DFT results

Compound  Space group  Case  Theory  Remark  Volume [Å³ per atom]  observed
Ba2MgCd3Ge4  C222  -1% biaxial strain in the (001) plane  DFT-PBEsol  -  23.9  -
Ru2ScSrGe2  P4mm  -  LAK  -  21.7  -
Co2Si  Fm-3m  -2% biaxial strain in the (001) plane  OFR2  -  11.6  unstrained Co2Si (Pnma): volume 10.89 Å³/atom (diffraction)
AlWO4  Cmmm  +1.2% biaxial strain in the (010) plane  DFT-PBEsol  -  10.1  unstrained AlWO4 (C2/m): volume 9.78 Å³/atom (diffraction)
Hf2ZrTa3Cu2  I4mm  -  DFT-PBEsol  doubtful: it relaxed to a cell whose proportions differ from the given one's by over 8%  17.5  -
Ag2CuSbS4  I-4  -  DFT-HSE06  -  22.8  -
CuAu7  Fmmm  -  DFT-HSE06  -  17.0  -
PbSn4Se5  C2/m  -  DFT-PBEsol  -  26.7  -